formula	space group	functional	average volume per atom [Å3/atom]	experiment
BiTeI	Pnma	r2SCAN+rVV10	37.3	-
Ni3UO6	R3	r2SCAN+U	11.1	-
zinc blende cuprous chloride	F-43m	r2SCAN+rVV10	18.9	volume 19.90 Å³/atom (diffraction)
C3Mg2O3Ti4	P-3m1	r²SCAN	9.9	-
Ag2HoTl	Fm-3m	GGA-PBEsol	20.5	-
IrLiO3	R3c	r²SCAN	9.6	-
CIn2Pb5Zr2	R-3m	r²SCAN	25.1	-
CaSbSr	I4/mmm	r²SCAN	34.6	-
AlCu	Pm-3m	GGA-PBEsol	12.9	AlCu (C2/m): volume 14.03 Å³/atom (diffraction)
Cu5Zn4Ga	R-3m	r²SCAN	12.6	-
LuMg2O6Sb	R3	HSE	11.4	-
BaTc4P2	Cmmm	r²SCAN	18.7	-
NaCu4S4	P-3m1	r2SCAN+rVV10	16.5	-
Mo2P3V	P-62m	r²SCAN	14.0	-
BrCl (bromine chloride)	P4122	r2SCAN+D4	30.8	-
GaMgSi	P4/nmm	r²SCAN	18.8	-
Cd(SCN)2	P21/c	r²SCAN	18.6	-
B2 CaHg	-	r²SCAN	26.5	-
Lu4S4Se	I4/m	r²SCAN	21.9	-
LiMgN	F-43m	r²SCAN	10.2	-
Li2Cd2In	R-3m	r²SCAN	19.6	-
CuGe2Hf	P4/nmm	r²SCAN	16.1	-
HfH (hafnium monohydride)	P42/mmc	GGA-PBEsol	12.1	-
BaSb2Te2S2	P-1	r²SCAN	34.7	-